Simulation summary

compound; space group; system; experiment; method; result
Cd3HgSe4; R3m, rhombohedral; on the lattice of Cd3HgS4; -; HSE06; calculated lowest direct bandgap 1.190 eV
Al2AgAuO4; P-6m2, hexagonal; -; -; HSE06; calculated lowest direct bandgap 2.693 eV
monoclinic benzene (C6H6); P21/c; at 2 GPa; -; LDA; calculated lowest direct bandgap 3.934 eV
OCl2; I41/amd; -; -; HSE06+D3; calculated lowest direct bandgap 3.228 eV
Y6ScInN8; P2/m, monoclinic; -; -; evGW@r²SCAN; "calculated lowest direct bandgap 1.195 eV; median optical excitation energy 5.740 eV"
In5GaSb6; C222; +1% biaxial strain in the (010) plane; -; HSE06; calculated lowest direct bandgap 0.167 eV
C4H10N2O4; P212121, orthorhombic; -1.5% biaxial strain in the (001) plane, other dimensions held; unstrained C4H10N2O4 (P212121): optical gap = 5.1 eV (single crystal, UV-vis absorbance and diffuse reflectance edge); DD-RSH-CAM; calculated lowest direct bandgap 9.719 eV
Ga2Al4N3P3; Cm, monoclinic; -; -; mTASK; calculated lowest direct bandgap 1.382 eV